{"formula": "BaNi2Bi2O8", "sg": "R-3", "xc": "DFT-PBE", "remark": "doubtful: it includes the strain energy of another functional's geometry", "formation energy from the elements [eV atom⁻¹]": -1.05}
{"formula": "Mg4SeSTe2", "sg": "Pm", "xc": "rSCAN", "formation energy from the elements [eV atom⁻¹]": -1.28}
{"formula": "WSSe", "sg": "P-3m1", "case": "sheet, 1 layer", "xc": "MACE-MPA-0 (machine-learned potential)", "remark": "doubtful: it includes the strain energy of another functional's geometry", "formation energy from the elements [eV atom⁻¹]": -0.69}
{"formula": "Sn3PbSe4", "sg": "Pm-3m", "xc": "vdW-DF2", "formation energy from the elements [eV atom⁻¹]": -0.59}
{"formula": "TaVO5", "sg": "Pnma", "xc": "DFT-PBEsol", "formation energy from the elements [eV atom⁻¹]": -2.70}
{"formula": "LaYTe6", "sg": "Amm2", "xc": "DFT-PBE", "remark": "doubtful: it includes the strain energy of another functional's geometry", "formation energy from the elements [eV atom⁻¹]": -0.97}
{"formula": "TbVO4", "sg": "I41/amd", "xc": "DFT-PBEsol", "formation energy from the elements [eV atom⁻¹]": -3.07}
{"formula": "SnSi4Ge5", "sg": "Cm", "xc": "DFT-PBE", "formation energy from the elements [eV atom⁻¹]": 0.05}
{"formula": "Mo3ReTe8", "sg": "Pmm2", "xc": "r2SCAN+rVV10", "formation energy from the elements [eV atom⁻¹]": -0.19}
{"formula": "BN", "sg": "P-6m2", "xc": "PET-MAD-S 1.6 (machine-learned potential)", "remark": "doubtful: it includes the strain energy of another functional's geometry", "formation energy from the elements [eV atom⁻¹]": -1.41, "expt.": "BN (phase not stated): formation enthalpy -254.4 kJ/mol (298 K)"}
{"formula": "Co3Pt2Ni3", "sg": "Pmmm", "xc": "DFT-PBEsol", "formation energy from the elements [eV atom⁻¹]": -0.06}
{"formula": "epsilon-InSe", "sg": "P-6m2", "case": "sheet, 1 layer", "xc": "rSCAN", "remark": "doubtful: it includes the strain energy of another functional's geometry", "formation energy from the elements [eV atom⁻¹]": -0.66}
{"formula": "lacunar spinel GaNb4Se8", "xc": "PET-OMat-S (machine-learned potential)", "formation energy from the elements [eV atom⁻¹]": -0.81}
{"formula": "V4SnGe3H4", "sg": "P-6m2", "xc": "DFT-PBE", "formation energy from the elements [eV atom⁻¹]": -0.10}
{"formula": "SnSi3", "sg": "C2/m", "xc": "DFT-r2SCAN", "formation energy from the elements [eV atom⁻¹]": 0.10}
{"formula": "LiNbO3-type LiTaO3", "xc": "DFT-PBE", "remark": "doubtful: it includes the strain energy of another functional's geometry", "formation energy from the elements [eV atom⁻¹]": -2.68, "expt.": "formation enthalpy -1416 kJ/mol (rhombohedral, powder, 298 K, oxide melt solution calorimetry with thermochemical cycle)"}
{"formula": "AlGaO3", "sg": "Pm", "xc": "rSCAN", "remark": "doubtful: it includes the strain energy of another functional's geometry", "formation energy from the elements [eV atom⁻¹]": -2.58}
{"formula": "zinc-blende GaN", "xc": "MACE-MPA-0 (machine-learned potential)", "formation energy from the elements [eV atom⁻¹]": -0.52, "expt.": "GaN (P63mc): formation enthalpy -100 kJ/mol, or -0.54 eV/atom"}
{"formula": "CdZnAl2Ga2O8", "sg": "Imm2", "xc": "DFT (LDA)", "formation energy from the elements [eV atom⁻¹]": -2.51}
{"formula": "Ga2NP", "sg": "Pmn2_1", "xc": "MACE-MPA-0 (machine-learned potential)", "formation energy from the elements [eV atom⁻¹]": -0.23}
{"formula": "CsRbSnI4Br2", "sg": "I-4m2", "xc": "PET-OMAD-S (machine-learned potential)", "formation energy from the elements [eV atom⁻¹]": -1.15}
{"formula": "BiSeCl", "sg": "Pnma", "xc": "DFT-r2SCAN", "remark": "doubtful: it includes the strain energy of another functional's geometry", "formation energy from the elements [eV atom⁻¹]": -0.77}
{"formula": "TiRhCoAl", "sg": "P4mm", "xc": "RPBE", "remark": "doubtful: it includes the strain energy of another functional's geometry", "formation energy from the elements [eV atom⁻¹]": -0.69}
{"formula": "LiYAlSi2", "sg": "Imm2", "xc": "DFT-PBE", "formation energy from the elements [eV atom⁻¹]": -0.36}
{"formula": "AlIn3O6", "sg": "R3", "xc": "RPBE", "remark": "doubtful: it includes the strain energy of another functional's geometry", "formation energy from the elements [eV atom⁻¹]": -1.71}
{"formula": "TaCo2Al", "sg": "P4/mmm", "xc": "PET-OMat-S (machine-learned potential)", "formation energy from the elements [eV atom⁻¹]": -0.39}
{"formula": "MgPd3N3F3", "sg": "Pm", "xc": "DFT-PBE", "formation energy from the elements [eV atom⁻¹]": -0.36}
{"formula": "Sr2PbSnO6", "sg": "C2/m", "xc": "PBE+D3(BJ)", "formation energy from the elements [eV atom⁻¹]": -2.02}
{"formula": "Hf5ZrC2N4", "sg": "Cmmm", "xc": "DFT-PBE", "formation energy from the elements [eV atom⁻¹]": -1.55}
{"formula": "ZrSeTe", "sg": "R3m", "xc": "DFT-PBE", "remark": "doubtful: it includes the strain energy of another functional's geometry", "formation energy from the elements [eV atom⁻¹]": -0.99}
{"formula": "Na3LiS4", "sg": "P-6m2", "xc": "vdW-DF", "remark": "doubtful: it includes the strain energy of another functional's geometry", "formation energy from the elements [eV atom⁻¹]": -1.08}
{"formula": "SnGeO4", "sg": "Immm", "xc": "PBEsol+D3(BJ)", "remark": "doubtful: it includes the strain energy of another functional's geometry", "formation energy from the elements [eV atom⁻¹]": -1.78}